Computed values

MoSeS (#187)
functional: DFT-HSE06
ε_∞: 12.1
n: 3.48
birefringence magnitude: 1.437
optical reflectivity at photon energies below E_g: 0.306
α_e: 10.9 Å³ per formula unit

phase III KNO₃
functional: DFT-r2SCAN
ε_∞: 2.17
ε_ionic: 2.19
n: 1.47
birefringence magnitude: 0.200
optical reflectivity at photon energies below E_g: 0.037
α_e: 5.06 Å³ per formula unit
measured: KNO3 (niter, Pnma): size of the birefringence 0.172 (single crystal, at 589 nm); KNO3 (orthorhombic nitre, Pnma): refractive index 1.44 (at 589 nm, mean refractive index)

Li₂Sn(OH)₆ (#14)
functional: DFT-HSE06
ε_∞: 2.55
n: 1.60
birefringence magnitude: 0.022
optical reflectivity at photon energies below E_g: 0.053
α_e: 10.3 Å³ per formula unit

LaGeBO₅ stillwellite (#144)
functional: DFT-r2SCAN
ε_∞: 3.45
ε_ionic: 8.00
n: 1.86
birefringence magnitude: 0.031
optical reflectivity at photon energies below E_g: 0.090
α_e: 10.5 Å³ per formula unit
measured: LaGeBO5 (phase not stated): refractive index 1.8201 (single crystal, at 589.3 nm, in the basal plane, 296 K, undoped)

cubic perovskite SrMnO₃
functional: DFT-HSE06
ε_∞: 7.28
n: 2.70
birefringence magnitude: 0.000
optical reflectivity at photon energies below E_g: 0.211
α_e: 8.85 Å³ per formula unit
measured: electronic permittivity 7.6 (cubic perovskite, ceramic, 300 K, infrared reflectivity above the phonon frequencies)

V₂O₃F (#74)
functional: DFT-HSE06
ε_∞: 5.56
n: 2.36
birefringence magnitude: 0.172
optical reflectivity at photon energies below E_g: 0.164
α_e: 9.08 Å³ per formula unit

ScIn₂CrS₆ (#146)
functional: r2SCAN and PBEsol+U
ε_∞: 10.4
ε_ionic: 10.3
n: 3.23
birefringence magnitude: 0.028
optical reflectivity at photon energies below E_g: 0.278
α_e: 37.3 Å³ per formula unit

AgTaO(SeO₃)₂ (#63)
functional: r2SCAN and r2SCAN+rVV10
ε_∞: 4.36
ε_ionic: 20.7
n: 2.09
birefringence magnitude: 0.263
optical reflectivity at photon energies below E_g: 0.124
α_e: 19.0 Å³ per formula unit

tetragonal BaTiO₃
functional: DFT-HSE06
ε_∞: 4.99
n: 2.23
birefringence magnitude: 0.105
optical reflectivity at photon energies below E_g: 0.146
α_e: 8.85 Å³ per formula unit
measured: electronic permittivity 5.8 (square of refractive index), refractive index 2.365 (at 546 nm), size of the birefringence 0.064 (single crystal, at 600 nm)

LiYP4O12 (C2/c)
functional: DFT-r2SCAN
ε_∞: 2.60
ε_ionic: 3.67
n: 1.61
birefringence magnitude: 0.020
optical reflectivity at photon energies below E_g: 0.055
α_e: 18.4 Å³ per formula unit

Ba3In2P4 (Pnnm)
functional: r2SCAN and r2SCAN+rVV10
ε_∞: 8.78
ε_ionic: 6.94
n: 2.96
birefringence magnitude: 0.255
optical reflectivity at photon energies below E_g: 0.245
α_e: 46.8 Å³ per formula unit

iridarsenite (IrAs2) (P21/c)
functional: DFT-HSE06
ε_∞: 16.5
n: 4.07
birefringence magnitude: 0.168
optical reflectivity at photon energies below E_g: 0.366
α_e: 10.6 Å³ per formula unit

Mg₂CdS₃ (#43)
functional: DFT-HSE06
ε_∞: 4.16
n: 2.04
birefringence magnitude: 0.002
optical reflectivity at photon energies below E_g: 0.117
α_e: 17.3 Å³ per formula unit

BiAsTe₃ (#11)
functional: r2SCAN and r2SCAN+rVV10
ε_∞: 25.1
n: 5.01
birefringence magnitude: 1.273
optical reflectivity at photon energies below E_g: 0.445
α_e: 34.9 Å³ per formula unit
highest polar longitudinal optical phonon frequency: 196 cm⁻¹

Ba₂MnO₃ (#15)
functional: r2SCAN+U and HSE06
ε_∞: 4.01
ε_ionic: 14.1
n: 2.00
birefringence magnitude: 0.019
optical reflectivity at photon energies below E_g: 0.112
α_e: 12.8 Å³ per formula unit

BaCu₂(TeO₃)₂Cl₂ (#4)
functional: r2SCAN and HSE06
ε_∞: 3.74
ε_ionic: 6.18
n: 1.93
birefringence magnitude: 0.024
optical reflectivity at photon energies below E_g: 0.101
α_e: 26.1 Å³ per formula unit